According to MS2, an isolated sheet of GeSb₂Se₄ (remark: doubtful) has an ionization potential of 4.92 eV.
According to RPBE, RuFe₂ [Fmmm] has a net magnetization of 1.95 μB/atom.
At the LDA level, an isolated sheet of tin disulfide (2L, θ = 0°, S aligned over a deeper S atom) shows an ionization potential of 6.83 eV.
According to GGA-PBEsol, rock salt cadmium oxide has a cell volume per atom of 12.9 Å³/atom. When it is measured, the volume is 12.95 Å³/atom (diffraction).
At the SCAN level, In₂Ga₂P₂SbAs [Pmm2] (superlattice with 1/1 periodicity) shows a calculated electronic band gap of 0.00 eV.
At the r²SCAN level, MgVP₂ [P6₃/mmc] (remark: doubtful: it includes the strain energy of another functional's geometry) shows a formation energy per atom of -0.60 eV atom⁻¹.
At the PET-OMat-S (machine-learned potential) level, Ti₂CuRuNi₂Al₂ [P4mm] (superlattice with 1/1 periodicity) shows a compression modulus of 156 GPa.
According to LDA, an isolated sheet of zirconium monochloride (bilayer, 180° twist, Cl on top of Cl) (remark: doubtful) has a density of states within about 0.2 eV of the Fermi energy of 0.251 states/eV per atom.
At the PBE+D3(BJ) level, PtSeTe [P3m1] shows a lattice constant a of 3.923 angstrom, a unit-cell parameter c of 4.900 angstrom, a density of 10.21 g/cm^3, an average nearest-neighbor distance ⟨dNN⟩ of 2.610 angstrom and an average bond length from Se to its 3 closest atoms of 2.587 angstrom.
According to PW91, AgAu [P4/mmm] (superlattice with 1/1 periodicity) has a cell volume per atom of 18.0 Å³/atom.
According to HSE03, an isolated sheet of SnZnSe₂ (2L, θ = 0°, Se-over-hollow registry) has a calculated smallest valence-to-conduction band gap at the same k-point of 1.213 eV.
According to GGA-PBEsol, MnCrN₂F₂ [Cmmm] (superlattice with 1/1 periodicity) has a calculated electronic band gap of 0.00 eV.
According to PBEsol+D3, an isolated sheet of BiSbSe₃ (bilayer, 180° twist, Se on top of Se) (remark: doubtful) has an ionization potential of 5.57 eV.
According to GGA-PBE, zinc blende SiGe (superlattice with 1/1 periodicity) has a cell volume per atom of 21.9 Å³/atom.
At the GGA-PBE level, NbW₂CrP₂ [P4mm] shows a lattice constant a of 3.182 angstrom, a unit-cell parameter c of 8.660 angstrom, a density of 10.88 g/cm^3, an average nearest-neighbor distance ⟨dNN⟩ of 2.531 angstrom and an average bond length from P to its 14 closest atoms of 2.836 angstrom.
According to GGA-PBE, CsSnClI₂ [P4/mmm] has a formation energy per atom of -1.19 eV atom⁻¹.
According to LDA, an isolated sheet of niobium disulfide (remark: doubtful: it includes the strain energy of another functional's geometry) has a formation energy per atom of -1.18 eV atom⁻¹.
At the SevenNet-l3i5 (machine-learned potential) level, CdPbHg₂Se₄ [P3m1] (superlattice with 1/1 periodicity) shows an elastic tensor component C11 of 50.64 GPa, an elastic tensor component C12 of 30.72 GPa, an elastic tensor component C13 of 29.30 GPa, an elastic tensor component C33 of 60.48 GPa and an elastic tensor component C44 of -2.31 GPa.
According to rev-vdW-DF2, a sheet of CoTe2 has a formation energy per atom of -0.06 eV atom⁻¹.
At the optB88-vdW level, Ge₂TeS₃ [C2] (remark: doubtful) shows a hole conductivity effective mass (directional harmonic mean) of 1.467 mₑ.
At the GW (G₀W₀@PBE) level, Rb₂Li₂SeS [P4mm] (superlattice with 1/1 periodicity) shows a calculated electronic band gap of 4.06 eV.
At the LDA (VWN) level, PdNiGeSi [Pmm2] shows a calculated electronic band gap of 0.00 eV.
According to PBE+D3(BJ), an isolated sheet of cadmium chloride (two monolayers in the same orientation, chlorine above cadmium) has an interlayer binding energy Eb of the two sheets of 0.183 J/m².
According to rigid-ion Morse (force field), BaSrZrTiO₆ [Pm] (superlattice with 1/1 periodicity) (remark: doubtful) has a cell volume per atom of 13.6 Å³/atom.